Computed values

Mo2Al3 (space group C2/m) was studied in DFT-HSE06, where its mean atomic volume equals 15 Å3/atom. Within r2SCAN0, CdAl$_4$As$_4$S (space group R3m) (biaxial ε$_∥$ = -0.5%, (10-10) plane) is found to have a theoretical band gap of 3.1 eV. Ca$_2$MgAsSb (space group Cmc2$_1$) was studied in DFT-r2SCAN, where its average electron effective mass equals 0.34 m_0. Within DFT-r2SCAN, MgAu$_2$GeO$_4$ (space group I-4) (with the lattice vectors of MgAg$_2$GeO$_4$) is found to have an electronic DOS in a window of about ±0.2 eV centered on the Fermi energy of 0.364 states/eV per atom. Mg2As2O7 (space group C2/m) (at 15 GPa) was studied in LDA+U, where its mean atomic volume equals 10 Å3/atom. When Mg2As2O7 (C2/m) at ambient pressure is measured, the volume is 11.77 Å³/atom (diffraction). ordered In$_{0.5}$Al$_{0.5}$N (space group P-4m2) (pressurized to 3 GPa) was studied in PBEsol+D3, where its mean atomic volume equals 13 Å3/atom. YRhAuCd (space group Pmmm) was studied in DFT-PBEsol, where its bulk elastic modulus equals 119 GPa. ordered Ba$_{0.5}$Ca$_{0.5}$O$_2$ (space group C2/m) was studied in DFT-HSE06, where its theoretical band gap equals 4.3 eV. Within DFT-HSE06, MgSc$_3$Co$_2$ (space group P4/mmm) is found to have an electronic DOS in a window of about ±0.4 eV centered on the Fermi energy of 0.356 states/eV per atom, a DOS spin polarization near E$_F$ of 54.84 % and a max. atomic spin moment m$_s$ of 1.613 μB. Within DFT-r2SCAN, W2B (space group I4/mcm) (+1.5% biaxial strain in the (110) plane) is found to have a mean atomic volume of 12 Å3/atom. In the lab, unstrained W2B (I4/mcm) shows a volume of 12.26 Å³/atom (diffraction). MgS (space group P63/mmc) (on the lattice of MgSe) was studied in DFT-PBEsol, where its theoretical band gap equals 2.5 eV. Within PET-MAD-S 1.6 (machine-learned potential), Cu2ZnSiS4 (space group Pmn21) (+0.75% biaxial strain in the (001) plane) is found to have a total energy per atom referenced to zero strain of 1.002 meV/atom and an average of the two in-plane principal stresses (tension taken as positive) of 1.184 GPa. Within rVV10, V$_3$ZrS$_5$Te$_3$ (space group P3m1) (with the lattice vectors of Hf$_3$ZrS$_5$Te$_3$) is found to have a total magnetic moment per atom of 0.3 μB/atom. Within vdW-DF-cx, VW2C2N (space group Amm2) (on the lattice of NbW2C2N) is found to have an electronic DOS in a window of about ±0.2 eV centered on the Fermi energy of 0.157 states/eV per atom. W$_2$Ta (space group Cmcm) was studied in DFT-r2SCAN, where its lowest ω$_{opt}$(Γ) (< 0 if imaginary) equals 122.5 1/cm. BaAl$_2$Sn$_3$ (space group P6/mmm) was studied in HISS+SOC, where its theoretical band gap equals 0.0 eV. ordered In$_{0.8}$Ga$_{0.2}$As$_{0.2}$Sb$_{0.8}$ (space group R3m) (pressurized to 4.5 GPa) was studied in BLYP, where its theoretical band gap equals 0.0 eV. Within PBEsol+D3, ordered Ba$_{0.5}$Sr$_{0.5}$Al$_2$S$_2$Se$_2$ (space group C222) (pressurized to 6 GPa) is found to have a theoretical minimum direct band gap of 3.090 eV. Cu$_2$Co (space group P-3m1) was studied in DFT-r2SCAN, where its electronic DOS in a window of about ±0.2 eV centered on the Fermi energy equals 0.673 states/eV per atom, its DOS spin polarization near E$_F$ equals -53.64 % and its max. atomic spin moment m$_s$ equals 1.935 μB. TiPtHg (space group P4/nmm) (+3.6% shear strain between [100] and [001]) was studied in LDA (VWN), where its electronic DOS in a window of about ±0.2 eV centered on the Fermi energy equals 0.915 states/eV per atom. Within DFT-PBEsol, ordered SrGaAlTe$_{0.5}$S$_{3.5}$ (space group Cm) is found to have a mean atomic volume of 24 Å3/atom. Within DFT-r2SCAN, ordered Al$_{0.75}$Ga$_{0.25}$As$_{0.5}$Sb$_{0.5}$ (space group C2) is found to have an orientationally averaged effective hole mass (harmonic average) of 0.229 m_0, a maximum zone-centre phonon frequency ω$_{max}$ of the modelled cell of 356.4 1/cm and an Al$_2$AsSb–Ga$_2$AsSb mixing energy (I-42d endmembers as reference) of 2.912 meV/atom. LiOsF$_6$ (space group P312) was studied in DFT-r2SCAN (remark: doubtful: two programs disagree under PBEsol), where its E$_f$ equals -2.4 eV atom⁻¹. AsF$_3$ (space group Pna2$_1$) (pressurized to 1.5 GPa) was studied in PET-MAD-S 1.6+D3(BJ) (machine-learned potential), where its mean atomic volume equals 14 Å3/atom.